Computed values

We ran PBE on hcp Ir in P63/mmc (+3% biaxial strain in the (11-20) plane, other dimensions held) (remark: doubtful) and found that its average band velocity magnitude at EF is 4.814 10⁵ m/s.

We ran PBEsol+SOC on HgHfNSb in P3m1, trigonal and found that its average band velocity magnitude at EF is 2.221 10⁵ m/s.

We ran PBEsol on hafnium nitride (HfN) in P6₃/mmc, hexagonal (+1.2% uniaxial strain along [0001]) (remark: doubtful) and found that its average band velocity magnitude at EF is 5.101 10⁵ m/s.

When MoVN₂ in P4/mmm, tetragonal is calculated with PBE, the average band velocity magnitude at EF is 4.312 10⁵ m/s.

We ran WC on L12 Fe₃Pt in Pm3̄m, cubic (remark: doubtful) and found that its average band velocity magnitude at EF is 2.958 10⁵ m/s.

We ran r²SCAN on Ru2GeSi in P4/mmm (+2% biaxial strain in the (110) plane, other dimensions held) (remark: doubtful) and found that its average band velocity magnitude at EF is 7.947 10⁵ m/s.

We ran WC on titanium disulfide (TiS₂) in P3̄m1, trigonal (+2.25% uniaxial strain along [11-20], other dimensions held) and found that its average band velocity magnitude at EF is 3.216 10⁵ m/s.

When zirconium monobromide (ZrBr) in R3̄m, rhombohedral (on the lattice of ZrCl) is calculated with optB88-vdW, the average band velocity magnitude at EF is 1.724 10⁵ m/s.

We ran PBE on CoPdSi2 in P4mm and found that its average band velocity magnitude at EF is 3.613 10⁵ m/s.

We ran PBE on Pt₂CuAl in P4/mmm, tetragonal (+3.6% uniaxial strain along [001]) (remark: doubtful) and found that its average band velocity magnitude at EF is 5.453 10⁵ m/s.

In the lab, Fe3Al (D03, Fm-3m) at ambient pressure shows an ordered moment of 1.46 μB (for Fe, 298 K, A site, neutron diffraction). We ran PBEsol on D03-ordered triiron aluminide (at 10 GPa) and found that its average band velocity magnitude at EF is 2.149 10⁵ m/s and its maximum site-projected spin moment is 2.194 Bohr magnetons.

When BeMg in P6̄m2, hexagonal (at 8 GPa) is calculated with LDA (remark: doubtful), the average band velocity magnitude at EF is 8.480 10⁵ m/s.

When MnTe (P63/mmc) is measured, the ordered moment is 4.62 μB (for Mn, at 2 K, by neutron diffraction, on a single crystal). When manganese telluride (MnTe) in P6₃/mmc, hexagonal is calculated with WC, the average band velocity magnitude at EF is 3.243 10⁵ m/s and the maximum site-projected spin moment is 3.745 Bohr magnetons.

We ran PBEsol+D3(BJ) on AuAg₂Bi in P6̄m2, hexagonal (remark: doubtful) and found that its average band velocity magnitude at EF is 9.918 10⁵ m/s.

Measurements on Ni3Si (Pm-3m) find a Young's modulus of 139.3 GPa. We ran PBE on beta1-trinickel silicide and found that its average band velocity magnitude at EF is 1.632 10⁵ m/s, its modulus of rigidity (Hill average) is 105.0 GPa, its polycrystalline Young's modulus (Hill) is 270.4 GPa, its elastic modulus C11 is 313.5 GPa, its elastic modulus C12 is 161.3 GPa and its elastic modulus C44 is 130.3 GPa.

We ran LDA on MoAg in Cmmm (remark: doubtful) and found that its average band velocity magnitude at EF is 5.055 10⁵ m/s.

We ran optB88-vdW on L12 Au₃Ag in Pm3̄m, cubic (remark: doubtful) and found that its average band velocity magnitude at EF is 10.09 10⁵ m/s.

When Hg₂BiCl in R3m, rhombohedral is calculated with PBE (remark: doubtful), the average band velocity magnitude at EF is 3.177 10⁵ m/s.

We ran optB88-vdW on MnAu₂ in I4/mmm, tetragonal (remark: doubtful) and found that its average band velocity magnitude at EF is 7.998 10⁵ m/s.

We ran LAK on CaSnBi₂ in P4/mmm, tetragonal (remark: doubtful) and found that its average band velocity magnitude at EF is 8.735 10⁵ m/s.

When indium monoselenide (InSe) in P6₃/mmc, hexagonal is calculated with PBEsol (remark: doubtful), the average band velocity magnitude at EF is 6.733 10⁵ m/s.

When YbSi in Cmcm, orthorhombic (-0.8% uniaxial strain along [100]) is calculated with WC, the average band velocity magnitude at EF is 0.733 10⁵ m/s.

We ran PBEsol on ordered ZrSi₀.₅Ge₀.₅ in Pmmm, orthorhombic (on the lattice of Ti2SiGe) and found that its average band velocity magnitude at EF is 6.595 10⁵ m/s.

We ran r²SCAN on SrSn₂ in P6/mmm, hexagonal (on the lattice of SrGa2) (remark: doubtful) and found that its average band velocity magnitude at EF is 6.503 10⁵ m/s.